Simulation summary

We ran PBE on K5NaSe3 [P-62m] and found that its mean electron effective mass is 0.27 electron masses.

We ran r2SCAN on CsRbPdIBr5 [Imm2, orthorhombic] and found that its density is 4.510 g/cm³, its mean distance to the nearest neighbour is 2.807 Å, its lattice constant a is 7.670 Å, its lattice constant b is 7.762 Å, its lattice constant c is 10.53 Å and its mean distance from the I site to its first shell of neighbours is 2.664 Å.

When ordered Ta0.5Nb0.5As0.5P0.5 [Imm2, orthorhombic] (-0.75% (001) biaxial strain) is calculated with vdW-DF (remark: doubtful: the average over energy may be far from the value at the Fermi level itself, and can even change the other way), the density of states within about 0.2 eV of the Fermi level is 0.162 states/eV per atom.

We ran PBEsol on InScO3 [R32] and found that its formation energy is -2.74 eV per atom.

We ran PBE on AuAlO2 [R-3m, rhombohedral] (remark: without LO-TO splitting) and found that its highest zone-center phonon frequency is 674 cm⁻¹.

When Zr3TiO8 [Amm2] is calculated with PBEsol, the lattice constant a is 3.541 Å, the lattice constant b is 7.062 Å, the lattice constant c is 10.35 Å, the density is 5.767 g/cm³ and the mean distance to the nearest neighbour is 2.008 Å.

When AgAlB4C4 [P2/m, monoclinic] is calculated with PET-MAD-S 1.6 (machine-learned potential), the formation energy is -0.01 eV per atom.

We ran SevenNet-0 (machine-learned potential) on Pt3NiSi4 [Cmc2_1, orthorhombic] (-3% (001) biaxial strain) and found that its energy relative to the unstrained cell is 12.66 meV/atom and its mean in-plane stress, positive in tension is -4.712 GPa.

We ran LDA on a two-dimensional structure of Tl4O3 (ε_biax = +1% in plane) and found that its ionization potential is 4.92 eV.

When Sn6SiC5 [Cm, monoclinic] (under 4 GPa) is calculated with r²SCAN+D3(BJ), the density of states within about 0.4 eV of the Fermi level is 0.248 states/eV per atom.

When Ni3Sn2Sb2 [C2/m, monoclinic] is calculated with PBE, the shortest distance from Sb to its first shell of neighbours is 2.540 Å and the longest distance from Sb to its first shell of neighbours is 2.744 Å.

We ran PBE0 on CrBr3 [R-3, rhombohedral] (-1.5% (0001) biaxial strain) and found that its calculated band gap is 3.58 eV. Experimentally, unstrained CrBr3 (R-3) has an optical gap of 1.68 eV (4.2 K, optical absorption).

When Ta2Si6CGe7 [P3m1, trigonal] is calculated with PET-OMat-S (machine-learned potential) (remark: without LO-TO splitting), the highest zone-center phonon frequency is 692 cm⁻¹.

We ran PET-OMat-S (machine-learned potential) on ordered Zr1.5Hf1.5N4 [R-3m, rhombohedral] and found that its shear modulus (Hill average) is 72.60 GPa, its Young's modulus (Hill average) is 194.3 GPa, its elastic constant C11 is 310.0 GPa, its elastic constant C12 is 153.8 GPa, its elastic constant C13 is 134.0 GPa and its elastic constant C33 is 336.2 GPa.

We ran PBEsol on ordered Ta1.5Nb0.5O5 [Pmm2, orthorhombic] (+2% (100) biaxial strain) and found that its hole mass (harmonic mean over directions) is 1.875 m_e, its energy relative to the unstrained cell is 15.14 meV/atom and its mean in-plane stress, positive in tension is 9.234 GPa.

When ScN [P6_3/mmc, hexagonal] (initial space group P63/mmc) is calculated with MACE-MPA-0 (machine-learned potential), the formation energy is -1.68 eV per atom. As measured, ScN (NaCl type, Fm-3m) has a formation enthalpy of -297.9 kJ/mol, or -1.544 eV/atom (298 K).

We ran MACE-MPA-0 (machine-learned potential) on Ga5InP2As4 [R3] and found that its formation energy is -0.34 eV per atom.

We ran MACE-MPA-0 (machine-learned potential) on willemite-II Si3N4 [I-43d] (-0.5% biaxial strain in the (001) plane) and found that its energy relative to the unstrained cell is 0.572 meV/atom and its mean in-plane stress, positive in tension is -1.870 GPa.

We ran PW91 on ordered GaP0.25As0.75 [P3m1, trigonal] (under 3 GPa) and found that its volume is 22.3 Å³ per atom.

When face-centered cubic Au is calculated with PBEsol, the density of states within about 0.2 eV of the Fermi level is 0.283 states/eV per atom, the mean Fermi velocity is 13.38 10⁵ m/s, the shear modulus (Hill average) is 24.62 GPa, the Young's modulus (Hill average) is 70.58 GPa, the elastic constant C11 is 195.3 GPa and the elastic constant C12 is 168.2 GPa. Experiment gives Au (Fm-3m) a shear modulus of 27 GPa (polycrystal, pure, annealed), a Young's modulus of 79 GPa, a C11 of 186 GPa (fcc) and a C12 of 163.8 GPa (single crystal).

When Ba2SrTi3O9 [Cmmm] (+1.6% uniaxial strain along [100]) is calculated with r2SCAN, the calculated smallest direct gap is 2.328 eV.

When cubic perovskite NaTaO3 ((001) biaxial strain, ε∥ = +3%, ε⊥ = 0) is calculated with PBE, the calculated band gap is 2.23 eV. In experiments on unstrained NaTaO3 (perovskite, Pnma), the band gap is 4.0 eV (powder, diffuse reflectance).

When HfO2 [P42/nmc] (+4.5% shear strain between [100] and [001]) is calculated with AM05, the calculated smallest direct gap is 4.747 eV. In the lab, unstrained HfO2 (phase not stated) shows a smallest direct gap of 5.9 eV.

When MoWO5 [I4mm, tetragonal] is calculated with PBE, the lattice constant a is 5.266 Å, the lattice constant c is 9.087 Å, the density is 4.741 g/cm³, the mean distance to the nearest neighbour is 1.882 Å, the shortest distance from O to its first shell of neighbours is 1.848 Å and the longest distance from O to its first shell of neighbours is 1.913 Å.

We ran PBEsol on ordered Ge0.5Si0.5O2 [Cmmm, orthorhombic] (+2.4% strain along [100], no Poisson relaxation) and found that its lowest optical phonon at the zone centre (negative if imaginary) is 189.8 cm⁻¹ and its mean electronic relative permittivity is 3.980.

We ran Stillinger-Weber (force field) on ordered Cd0.5Zn0.5Te [Pmn2_1, orthorhombic] and found that its volume is 31.0 Å³ per atom.

We ran PBE+U on MgEu2Ru2 [P4/mbm, tetragonal] and found that its lattice constant a is 7.124 Å and its lattice constant c is 4.752 Å.

We ran LDA on stishovite (SiO2) [P42/mnm] and found that its calculated band gap is 4.83 eV. In the lab, it shows an optical gap of 8.75 eV (single crystal, 290 K, optical absorption threshold).

When ordered BiGa0.5In0.5S3 [P-6m2, hexagonal] (-3% uniaxial deformation along [0001]) is calculated with SevenNet-0 (machine-learned potential), the energy relative to the unstrained cell is 3.437 meV/atom and the uniaxial stress, positive in tension is -1.382 GPa.

When cubic ZnS is calculated with PBEsol, the density is 4.214 g/cm³, the mean distance to the nearest neighbour is 2.319 Å, the lattice constant a is 5.355 Å and the mean distance from the Zn site to its 4 nearest neighbours is 2.319 Å. As measured, ZnS (F-43m) has a density of 4.09 g/cm³ (β, 300 K) and a = 5.436 Å (β (zincblende)).

When ordered Zr0.5Ti0.5O2 [P2/c, monoclinic] is calculated with LDA, the volume is 12.4 Å³ per atom.

We ran SevenNet-0 (machine-learned potential) on ordered Mg0.75Hg0.25Te [R3m, rhombohedral] and found that its formation energy is -0.72 eV per atom.